* ScIn2AlN4 (I-4): r2SCAN CBM effective mass 0.32 mₑ
* cubic Pd3In (311) surface (Pm-3m), 4.8 Å thick: PBEsol computed Eg 0.00 eV
* BiTaO4 (P-1), Ce substituting for Ta (site 1 of 2), 1 in 4: MACE-MPA-0 (machine-learned potential) energy of substitution 0.56 eV
* monoclinic Sn2InSbTe5 (P21), Cd-on-Sb substitution, sublattice concentration 1/4: HSE06 (remark: doubtful: it includes the strain energy of another functional's geometry) energy of substitution 0.01 eV
* trigonal CsVMo2O8 (10-10) surface (P-3m1), 14.7 Å thick: r2SCAN ionization energy 4.50 eV
* tetragonal TiV2Sb (P42/mmc), neutral missing vanadium atom, supercell size: 32 atoms: HSE06 D(E) averaged from about 0.4 eV below to about 0.4 eV above EF 0.732 states/eV per atom
* tetragonal CrNiN2 (I-42d), neutral missing N atom, supercell size: 32 atoms: PBEsol (remark: doubtful) D(E) averaged from about 0.4 eV below to about 0.4 eV above EF 0.617 states/eV per atom, spin polarization ratio near the Fermi energy 20.00 %, total magnetic moment per cell 2.106 μ_B, largest on-site spin moment 0.979 μ_B
* orthorhombic MgGeN2, Au-on-Mg substitution, sublattice concentration 1/8: HSE06 computed widest DOS gap near the Fermi level EF 1.573 eV, computed energy of the lowest unoccupied state relative to the highest occupied state 1.100 eV, total magnetic moment per cell 1 μ_B, largest on-site spin moment 0.351 μ_B; vs experiment: MgGeN2 (Pna21): band gap 4.28 eV (film, optical transmittance)
* tetragonal Cu2PdCo4Ni (P4/mmm): r2SCAN net magnetization 1.07 Bohr magnetons per atom
* LaNiCuSi2 (P4/nmm): r2SCAN E_form -0.70 eV/atom
* rhombohedral BaRh2In (R-3m): r²SCAN+SOC (remark: doubtful: it includes the strain energy of another functional's geometry) E_form -0.40 eV/atom
* Sr2Ag3Zn4Sn (P-4m2), neutral Ag vacancy (4-fold site), 30-atom cell, from the pure elements: PBEsol (remark: doubtful: it relaxed to a cell whose proportions differ from the given one's by over 8%) E_form 0.72 eV